[PBE] AgNbO3 (P4/mbm): calculated bandgap energy = 1.0 eV; vs experiment: AgNbO3 (Pbcm): optical gap 2.8 eV (roughly, at an unstated temperature, by optical absorption, on a polycrystal)
[PBE] CuAu-ordered AsGa2P, +2% (100) biaxial strain, out-of-plane dimension fixed: calculated bandgap energy = 0.4 eV; vs experiment: unstrained AsGa2P (alloy, F-43m): band gap 2.0 eV (300 K)
[PBE] WMoSe2Te2 (P3m1): calculated lowest direct bandgap = 1.200 eV
[WC] PtSe2Te2Zr, two-dimensional (2D) nanosheet, in-plane εxx = εyy = +3% (remark: doubtful): ionization energy = 5.1 eV
[PBE] In4Te2SeS (Pm): cell volume per atom = 31 Å^3/atom
[PBEsol] Cl6CsGeNa (F-43m, cubic), +0.8% (110) biaxial strain: mass density = 2.753 g cm⁻³, mean nearest-neighbour (NN) spacing = 2.502 Å, shortest Cs nearest-neighbour distance = 3.585 Å, maximum first-shell Cs–neighbour separation r_max = 3.636 Å, ε⊥ (normal to the (110) plane) = -0.685 %
[optB88-vdW] GeSSe, two-dimensional (2D) nanosheet (remark: doubtful): EA = 5.9 eV
[PET-OMat-S (machine-learned potential)] ZrTiN2 (P4/mmm), +1% uniaxial strain along [001], other dimensions held: frequency of the lowest Γ-point optical mode (negative values denote imaginary frequencies) = 213.3 cm⁻¹
[PBE] hafnium zirconium nitride HfZrN2 (P-6m2, hexagonal): compression modulus = 254 GPa
[GLLB-SC] alpha-PbO2-type O2Sn (Pbcn, orthorhombic) (remark: doubtful): orientationally averaged effective hole mass (harmonic average) = 1.738 m_e
[MACE-MPA-0 (machine-learned potential)] Hf3Co3Ge2Si (P-6): compression modulus = 174 GPa
[PET-OMat-S (machine-learned potential)] tantalum vanadium molybdenum oxide TaVMoO8 (Cm, monoclinic), uniaxial strain ∥ [001]: +2%: energy difference ΔE with respect to the unstrained lattice = 1.389 meV/atom, uniaxial tensile stress (negative in compression) = 1.461 GPa
[WC] gallium indium oxide GaInO3 (R3c, rhombohedral): calculated bandgap energy = 1.7 eV; vs experiment: GaInO3 (β-Ga2O3 type, C2/m): band gap 3.3 eV (approximate)
[rev-vdW-DF2] SeTeW (P-3m1, trigonal): mass density = 9.409 g cm⁻³, mean nearest-neighbour (NN) spacing = 2.616 Å, a-axis length = 3.418 Å, unit-cell parameter c = 13.62 Å, avg. NN distance at the W site (6 neighbors) = 2.644 Å
[LDA] palladium nickel silicide PdNiSi2 (Pmn21, orthorhombic): average DOS within approximately ±0.2 eV of the Fermi level = 0.243 states/eV per atom
[GLLB-SC] Li9NP2 (R-3m, rhombohedral), +3% (10-10) biaxial strain: orientationally averaged effective hole mass (harmonic average) = 1.083 m_e
[GFN1-xTB (tight binding)] MoSSe3W (Pmn21, orthorhombic), +1% (010) biaxial strain, out-of-plane dimension fixed: calculated lowest direct bandgap = 0.785 eV
[PBE] beryllium yttrium niobium silicide Be2YNbSi2 (P-3m1, trigonal): average DOS within approximately ±0.2 eV of the Fermi level = 0.215 states/eV per atom
[non-SCC DFTB (tight binding)] SiO2 (P6222), +3% uniaxial strain along [0001], other dimensions held: energy difference ΔE with respect to the unstrained lattice = 7.645 meV/atom, uniaxial tensile stress (negative in compression) = 6.206 GPa
[PW91] Co3GeSi2Ti3 (P-62m, hexagonal), +1.6% (0001) biaxial strain, out-of-plane dimension fixed: average DOS within approximately ±0.2 eV of the Fermi level = 0.839 states/eV per atom
[B3LYP] HfTiZr2O8 (Immm), on the lattice of HfTiGe2O8: calculated lowest direct bandgap = 5.005 eV
[PBE] CN3Nb4 (Cmmm, orthorhombic), +2.25% [001]/[010] shear strain: average DOS within approximately ±0.2 eV of the Fermi level = 0.412 states/eV per atom, energy difference ΔE with respect to the unstrained lattice = 2.157 meV/atom, shear stress component = 2.728 GPa
[r2SCAN] Co2PtNiSi4 (Pm), +1.2% uniaxial strain along [010]: maximum first-shell Ni–neighbour separation r_max = 2.827 Å, average strain perpendicular to the loading direction = -0.387 %
[HSE06@PBE] Ga4S3Se (Pm, monoclinic): calculated bandgap energy = 2.6 eV